DFT results

Crystal  Symmetry  System  Method  Result  measured
Ge3Si3N8  Pm  -  DFT (LDA)  lattice parameter a 7.783 Å; lattice constant b 2.979 Å; cell parameter along the c axis 7.808 Å  -
rock-salt TiN  Fm-3m  P substituting for N, 1 in 16  DFT-r2SCAN  lattice parameter a 4.294 Å; mean distance between the dopant and its 6 nearest neighbours 2.295 Å; per-atom volume change ΔV/V0 3.901 %  -
ordered Na0.5Li0.5Ta0.5Nb0.5O3  R3  Ni-for-Li substitution, 1/4 substitution  DFT-PBEsol  lattice parameter a 5.273 Å; cell parameter along the c axis 14.73 Å; mean distance between the dopant and its 6 nearest neighbours 2.173 Å; per-atom volume change ΔV/V0 -1.074 %  -
ordered Mg0.25Zn0.75O  P3m1  Cd-for-Mg substitution, 1/4 substitution  DFT-PBEsol  lattice parameter a 3.269 Å; cell parameter along the c axis 10.46 Å; mean distance between the dopant and its 4 nearest neighbours 2.154 Å; per-atom volume change ΔV/V0 2.055 %  -
NiCoV2Si2  P-4m2  -  DFT-PBE  lattice parameter a 3.851 Å; cell parameter along the c axis 5.451 Å; D_calc 5.663 g cm⁻³; ⟨dNN⟩ 2.341 Å; avg. distance from Si to its 4 NNs 2.359 Å  -
ScBiSTe2  R3m  -  PBE+D3(BJ)  lattice parameter a 4.046 Å; cell parameter along the c axis 59.03 Å  -
AgY  Pm-3m  -  DFT-r2SCAN  lattice parameter a 3.628 Å  a = 3.62 Å (CsCl type, 298 K)
GaAlP2  R3m  As substituting for P (next to 3 Al and 1 Ga), under -2.4% of biaxial strain in the (0001) plane ({111} on the underlying cubic axes), 1 in 16  DFT-PBEsol  lattice parameter a 3.765 Å; cell parameter along the c axis 38.40 Å; mean distance between the dopant and its 4 nearest neighbours 2.393 Å; per-atom volume change ΔV/V0 0.370 %  -
AlGa3In2Sb6  P1  Se-for-Sb substitution (site 5 of 6), 1/12 substitution  DFT-r2SCAN  lattice parameter a 4.451 Å; lattice constant b 7.698 Å; cell parameter along the c axis 11.74 Å; mean distance between the dopant and its 4 nearest neighbours 2.696 Å; per-atom volume change ΔV/V0 -0.061 %  -
NbTe2  -  Ta substituting for Nb in a sheet, 1 in 12  DFT-PBE  lattice parameter a 3.689 Å; geometric thickness (center to center of the outermost atoms) 3.720 Å; mean distance between the dopant and its 6 nearest neighbours 2.807 Å; relative change in area per atom -0.127 %  -
Nb5HfN6  P-6m2  O-for-N substitution (site 3 of 3), 5.56% O substitution  DFT-r2SCAN  lattice parameter a 2.988 Å; cell parameter along the c axis 16.76 Å; mean distance between the dopant and its 6 nearest neighbours 2.259 Å; per-atom volume change ΔV/V0 0.166 %  -
1T-TiSe2  P-3m1  Nb substituting for Ti, under -3.6% of biaxial strain in the (0001) plane, 1 in 9  PBE+D3(BJ)  lattice parameter a 3.357 Å; cell parameter along the c axis 6.029 Å; mean distance between the dopant and its 6 nearest neighbours 2.563 Å; per-atom volume change ΔV/V0 0.496 %  -
Ge4SSe3  Pm  Al substituting for Ge (site 3 of 4), 1 in 16  r2SCAN+rVV10  lattice parameter a 4.517 Å; lattice constant b 3.752 Å; cell parameter along the c axis 10.81 Å; mean distance between the dopant and its 3 nearest neighbours 2.460 Å; per-atom volume change ΔV/V0 -0.333 %  -
Al2GeI2  -  P-for-Ge substitution in a sheet, 1/7 substitution  DFT-PBE  lattice parameter a 3.922 Å; geometric thickness (center to center of the outermost atoms) 6.680 Å; mean distance between the dopant and its 6 nearest neighbours 2.549 Å; relative change in area per atom -0.142 %  -
PtK2Cl4  P4/mmm  -  DFT-PBE  lattice parameter a 7.090 Å; cell parameter along the c axis 4.232 Å  a = 7.004 Å (tetragonal)
Sc2In2AlN5  Imm2  -  DFT-PBE  lattice parameter a 3.192 Å; lattice constant b 4.556 Å; cell parameter along the c axis 15.95 Å; D_calc 5.964 g cm⁻³; ⟨dNN⟩ 2.206 Å; shortest interatomic distance 2.131 Å  -
GaIn2P3  P3m1  Si-for-P substitution (next to 3 Ga and 1 In), 8.33% Si substitution  DFT-PBEsol  lattice parameter a 4.053 Å; cell parameter along the c axis 10.00 Å; mean distance between the dopant and its 4 nearest neighbours 2.466 Å; per-atom volume change ΔV/V0 0.443 %  -
NbMoN2  P63/mmc  O substituting for N, 1 in 16  DFT-PBE  lattice parameter a 2.889 Å; cell parameter along the c axis 11.62 Å; mean distance between the dopant and its 6 nearest neighbours 2.251 Å; per-atom volume change ΔV/V0 0.295 %  -
NiSePS2  C2  -  PBE+D3(BJ)  lattice parameter a 5.851 Å; lattice constant b 10.21 Å; cell parameter along the c axis 6.506 Å; D_calc 4.156 g cm⁻³; ⟨dNN⟩ 2.155 Å; conventional unit-cell parameter β 106.9 °  -
AlLaSrO4  I4mm  Pb-for-Al substitution, 1/5 substitution  DFT-r2SCAN  lattice parameter a 3.859 Å; cell parameter along the c axis 12.69 Å; mean distance between the dopant and its 6 nearest neighbours 2.222 Å; per-atom volume change ΔV/V0 6.530 %  -
Mg2PCl  R3m  Se-for-Cl substitution, +1.2% biaxial strain in the (0001) plane (indexed on the ordered cell), 1 in 7  DFT-PBE  lattice parameter a 4.302 Å; cell parameter along the c axis 20.04 Å; mean distance between the dopant and its 4 nearest neighbours 2.621 Å; per-atom volume change ΔV/V0 1.819 %  -
ordered Sc0.75In0.25N  Pm-3m  -  DFT (LDA)  lattice parameter a 4.479 Å  -
ordered Zr0.5Ti0.5N  R-3m  -  DFT-r2SCAN  lattice parameter a 3.133 Å; cell parameter along the c axis 15.27 Å  -
PbSiC2  P-4m2  Al-for-Pb substitution, 1/8 substitution  DFT-PBEsol  lattice parameter a 3.324 Å; cell parameter along the c axis 4.847 Å; mean distance between the dopant and its 4 nearest neighbours 2.041 Å; per-atom volume change ΔV/V0 -2.401 %  -
SnCs4S4  P-43m  -  DFT-PBEsol  lattice parameter a 6.925 Å; D_calc 3.893 g cm⁻³; ⟨dNN⟩ 2.888 Å; avg. NN distance (S) 2.414 Å  -
Ga5InPAs5  Cm  -  DFT-PBE  lattice parameter a 15.18 Å; lattice constant b 4.072 Å; cell parameter along the c axis 9.746 Å  -
InAgCs2Cl6 double perovskite  -  Ge-for-In substitution, 1/4 substitution  DFT-PBEsol  lattice parameter a 10.34 Å; mean distance between the dopant and its 6 nearest neighbours 2.493 Å; per-atom volume change ΔV/V0 -1.260 %  -
antifluorite K2O  -  N-for-O substitution, 1/8 substitution  DFT-r2SCAN  lattice parameter a 6.413 Å; mean distance between the dopant and its 8 nearest neighbours 2.836 Å; per-atom volume change ΔV/V0 1.949 %  -
Al2Ti5C3 MAX phase  -  Nb-for-Ti substitution (site 1 of 3), 20% Nb substitution  DFT-PBE  lattice parameter a 3.095 Å; cell parameter along the c axis 48.71 Å; mean distance between the dopant and its 6 nearest neighbours 2.248 Å; per-atom volume change ΔV/V0 1.712 %  -
ThB6  Pm-3m  -  DFT-r2SCAN  lattice parameter a 4.109 Å  a = 4.11 Å (cubic)
Bi2MnTe4  R-3m  -  PBE+D3(BJ)  lattice parameter a 4.280 Å; cell parameter along the c axis 40.34 Å  a = 4.324, c = 40.888 Å (295 K, X-ray powder diffraction)
SiO2  P1  Ga substituting for Si (site 1 of 4), 1 in 8  DFT-PBE  lattice parameter a 4.966 Å; lattice constant b 7.193 Å; cell parameter along the c axis 7.167 Å; mean distance between the dopant and its 4 nearest neighbours 1.843 Å; per-atom volume change ΔV/V0 2.350 %  -